Simulation summary

When the neutral Ba vacancy (site 2 of 2) in Ba<sub>3</sub>ZrSn<sub>2</sub>O<sub>9</sub> [P-3m1] (45 atoms/cell) is calculated with DFT-PBEsol (remark: doubtful: the moment doesn't fit the electron count, so bands are partly filled on this k-mesh), the computed widest DOS gap near the Fermi level E<sub>F</sub> is 2.774 eV and the computed energy gap between occupied and unoccupied states is 0.000 eV.
When a neutral S-on-Sn antisite in a sheet of tin(IV) sulfide (SnS<sub>2</sub>) (36 atoms/cell) is calculated with DFT-HSE06, the computed widest DOS gap near the Fermi level E<sub>F</sub> is 2.120 eV and the computed energy gap between occupied and unoccupied states is 2.120 eV.
When RbLuSe2 [R-3m] is calculated with DFT-PBEsol, the computed widest DOS gap near the Fermi level E<sub>F</sub> is 1.894 eV and the computed energy gap between occupied and unoccupied states is 1.894 eV.
When InAl2P3 [Imm2] is calculated with RPBE, the computed widest DOS gap near the Fermi level E<sub>F</sub> is 1.611 eV and the computed energy gap between occupied and unoccupied states is 1.611 eV.
When neutral antisite bromine on the sodium sublattice (Br_Na) in NaBiF2Br2 [P4mm, No. 99] (24-atom simulation cell, +2% equibiaxial strain parallel to (001)) is calculated with HSE03, the computed widest DOS gap near the Fermi level E<sub>F</sub> is 1.224 eV, the computed energy gap between occupied and unoccupied states is 1.224 eV, the M<sub>tot</sub> per cell is 2 μ_B and the max. atomic spin moment m<sub>s</sub> is 0.879 μ_B.
When Nb incorporated on the Ge sublattice (site 1 of 2) in ordered Ge<sub>1.5</sub>Si<sub>1.5</sub>N<sub>4</sub> [C2] (on 1 of 6 sublattice sites) is calculated with PBEsol0, the computed widest DOS gap near the Fermi level E<sub>F</sub> is 2.149 eV, the computed energy gap between occupied and unoccupied states is 2.147 eV, the M<sub>tot</sub> per cell is 1 μ_B and the max. atomic spin moment m<sub>s</sub> is 0.710 μ_B.
We ran DFT-PBEsol on Pb incorporated on the Ga sublattice in GaAl<sub>5</sub>N<sub>6</sub> [R3] (on 1 of 4 sublattice sites) and found that its computed widest DOS gap near the Fermi level E<sub>F</sub> is 2.001 eV and its computed energy gap between occupied and unoccupied states is 0.000 eV.
We ran DFT-PBEsol on Ga<sub>3</sub>P<sub>2</sub>As [Cm] and found that its computed widest DOS gap near the Fermi level E<sub>F</sub> is 1.009 eV and its computed energy gap between occupied and unoccupied states is 1.009 eV.
When a neutral Nb-on-Ta antisite in ordered LiTa<sub>0.5</sub>Nb<sub>0.5</sub>O<sub>3</sub> [R3] (40 atoms/cell) is calculated with mBJ, the computed widest DOS gap near the Fermi level E<sub>F</sub> is 4.303 eV and the computed energy gap between occupied and unoccupied states is 4.303 eV.
When the neutral Al vacancy in 2H-aluminium phosphide (48 atoms/cell) is calculated with r²SCAN+D3(BJ)-ATM, the computed widest DOS gap near the Fermi level E<sub>F</sub> is 1.643 eV and the computed energy gap between occupied and unoccupied states is 0.443 eV. Measurements on undoped AlP (F-43m) find a band gap of 2.43 eV.
We ran DFT-HSE06 on the neutral Ga vacancy in a sheet of gallium(II) selenide (GaSe) (36 atoms/cell) and found that its computed widest DOS gap near the Fermi level E<sub>F</sub> is 1.357 eV and its max. atomic spin moment m<sub>s</sub> is 0.040 μ_B.
When the neutral Al vacancy in ordered Sc<sub>0.5</sub>Al<sub>0.5</sub>N [P4/mmm] (32 atoms/cell) is calculated with DFT-PBEsol, the computed widest DOS gap near the Fermi level E<sub>F</sub> is 0.567 eV and the computed energy gap between occupied and unoccupied states is 0.000 eV.
We ran PBE+D3(BJ) on Sn incorporated on the Ga sublattice (site 2 of 2) in ordered Ga<sub>0.75</sub>Al<sub>0.25</sub>As [P-4m2] (biaxial ε<sub>∥</sub> = +1% on (001), 16.7% Sn) and found that its computed widest DOS gap near the Fermi level E<sub>F</sub> is 0.529 eV and its computed energy gap between occupied and unoccupied states is 0.000 eV. Measurements on Ga0.75Al0.25As (alloy, F-43m) find a band gap of 1.81 eV (film, 300 K, direct, reflectivity).
We ran PBE0 on LaLuF<sub>6</sub> [P2/m] and found that its computed widest DOS gap near the Fermi level E<sub>F</sub> is 9.825 eV and its computed energy gap between occupied and unoccupied states is 9.825 eV.
We ran DFT-HSE06 on TiGeO<sub>4</sub> [Cmmm] and found that its computed widest DOS gap near the Fermi level E<sub>F</sub> is 2.822 eV and its computed energy gap between occupied and unoccupied states is 2.822 eV.
When a neutral N interstitial in In<sub>5</sub>GaN<sub>6</sub> [Pmm2] (24 atoms/cell) is calculated with PBE0 (remark: doubtful: the moment doesn't fit the electron count, so bands are partly filled on this k-mesh), the computed widest DOS gap near the Fermi level E<sub>F</sub> is 0.218 eV, the computed energy gap between occupied and unoccupied states is 0.000 eV, the M<sub>tot</sub> per cell is 1.5 μ_B and the max. atomic spin moment m<sub>s</sub> is 0.497 μ_B.
We ran DFT-r2SCAN on a neutral Si-on-Ge antisite (site 2 of 2) in SnZrGe<sub>2</sub>Si<sub>2</sub>N<sub>8</sub> [Pm] (28 atoms/cell) and found that its computed widest DOS gap near the Fermi level E<sub>F</sub> is 2.448 eV and its computed energy gap between occupied and unoccupied states is 2.448 eV.
When a neutral N interstitial in Hf<sub>2</sub>N<sub>2</sub>O [I4/mmm] (25 atoms/cell) is calculated with DFT-PBE (remark: doubtful), the computed widest DOS gap near the Fermi level E<sub>F</sub> is 0.816 eV.
When a neutral Ti vacancy in Ba3TiO5 [I4/mcm] (36-atom cell) is calculated with AM05, the computed widest DOS gap near the Fermi level E<sub>F</sub> is 3.000 eV and the computed energy gap between occupied and unoccupied states is 0.000 eV.
When 2H-MoS2 [P63/mmc] (under +1% of biaxial strain in the (0001) plane) is calculated with GFN1-xTB (tight binding), the computed widest DOS gap near the Fermi level E<sub>F</sub> is 1.480 eV and the computed energy gap between occupied and unoccupied states is 1.480 eV.
When a neutral Se interstitial in MgAl<sub>2</sub>S<sub>2</sub>Se<sub>2</sub> [I4<sub>1</sub>md] (28 atoms/cell) is calculated with DFT-PBEsol, the computed widest DOS gap near the Fermi level E<sub>F</sub> is 0.967 eV and the computed energy gap between occupied and unoccupied states is 0.967 eV.
We ran PBE+D3(BJ) on the neutral Al vacancy in 2H-aluminium nitride (48-atom simulation cell, +2.4% equibiaxial strain parallel to (0001)) and found that its computed widest DOS gap near the Fermi level E<sub>F</sub> is 2.872 eV and its computed energy gap between occupied and unoccupied states is 0.510 eV. In experiments on undoped AlN (2H, P63mc), the band gap is 6.2 eV (direct).
We ran HSE06@PBE on a neutral As-on-P antisite in ordered GaP<sub>0.4</sub>As<sub>0.6</sub> [Cm] (30 atoms/cell) (remark: doubtful) and found that its computed widest DOS gap near the Fermi level E<sub>F</sub> is 1.743 eV. Measurements on undoped GaP0.4As0.6 (alloy, F-43m) find a band gap of 1.91 eV (300 K).
When Ag<sub>2</sub>Ti<sub>3</sub>TeP<sub>6</sub>O<sub>24</sub> [R3] is calculated with DFT-HSE06, the computed widest DOS gap near the Fermi level E<sub>F</sub> is 3.382 eV and the computed energy gap between occupied and unoccupied states is 3.382 eV.